Calculations on MoTe2 (P-6m2) with r²SCAN+rVV10 (remark: without LO-TO splitting) yield a highest-frequency Γ mode without LO–TO splitting of 294 cm^-1. As measured, MoTe2 (P63/mmc) has a highest zone-centre phonon of 290 cm⁻¹ (micro-Raman). With r²SCAN and r²SCAN+rVV10, we obtain for AuAlTe2 (Ibam) a static εr of 10. Calculations on Ca2LaAgF8 (I4/mmm) (at 300 K) with r²SCAN yield a κ_lat (a axis) of 2.9 W/mK, a phonon thermal conductivity along b of 2.9 W/mK and a κph ∥ c of 2.7 W/mK. Calculations on FeSn2F6 (P-1) with r²SCAN+U+rVV10 yield a constant-volume specific heat capacity at 298 K of 0.499 J/(g K).